First-principles data

Crystal & Symmetry & System & Theory & Calculated smallest direct gap [eV] & observed \\
\hline
titanium rhodium phosphide (TiRhP) & F-43m & - & LDA & 1.980 & - \\
wurtzite gallium phosphide & - & -1.5% isotropic strain within the (11-20) plane & B3LYP & 2.473 & GaP (P63mc): band gap = 2.19 eV (nanostructure, film, 10 K, photoluminescence excitation) \\